Calculated properties

crystal	symmetry	case	experiment	functional	remark	result
SnGeBi2Te5	R3m	+0.8% uniaxial strain along [1-100]	-	r2SCAN0	-	calculated direct band gap 0.957 eV
Cu2Sc2STe3	C2, No. 5	(100) biaxial strain, ε_∥ = +1.5%, ε_⊥ = 0	-	r2SCANh+SOC	-	calculated direct band gap 1.139 eV; total energy per atom referenced to zero strain 4.038 meV/atom; mean biaxial stress (tension positive) 1.738 GPa
stannite Ag2CdGeSe4	-	-	-	B3PW91	-	calculated direct band gap 1.119 eV
InS	Pnnm	-3.6% biaxial strain in the (100) plane, other dimensions held	unstrained InS (orthorhombic, Pnnm): smallest direct gap 2.58 eV (single crystal, 10 K, optical absorption)	r2SCANh	doubtful: the result may owe much to the strain of another method's geometry	calculated direct band gap 2.837 eV
Cu3AsSe4	I-42m	+1.6% uniaxial strain along [001]	unstrained Cu3AsSe4 (I-42m): band gap 0.88 eV (298 K)	hybrid DFT (HSE06)	doubtful	calculated direct band gap 0.370 eV
BaIn2TeSe3	C2, No. 5	under biaxial strain of -2% in the (100) plane	-	HISS+SOC	-	calculated direct band gap 2.758 eV
γ-Mg2SiO4	-	under biaxial strain of +2% in the (110) plane	unstrained Mg2SiO4 (forsterite, olivine, Pnma): band gap 8.8 eV (approximate)	SCAN+rVV10	-	calculated direct band gap 5.594 eV
GaAl3N4	P-43m	+0.75% biaxial strain in the (001) plane	Al0.75Ga0.25N (alloy, wurtzite, P63mc): band gap 5.25 eV (film, 300 K, deep-UV photoluminescence)	DFT (PBEsol)	-	calculated direct band gap 3.211 eV
RhPS	P213	-	-	DFT (r2SCAN)	-	calculated direct band gap 1.945 eV
Ga2Al5As7	R3m	-	-	DFT (r2SCAN)	-	calculated direct band gap 1.675 eV
CdIn2S4	I-42m, No. 121	-	CdIn2S4 (Fd-3m): smallest direct gap 2.62 eV (300 K, absorption)	hybrid DFT (HSE06)	-	calculated direct band gap 2.404 eV
SrMgNBr	R-3m	-	-	DD-PBE0	-	calculated direct band gap 3.450 eV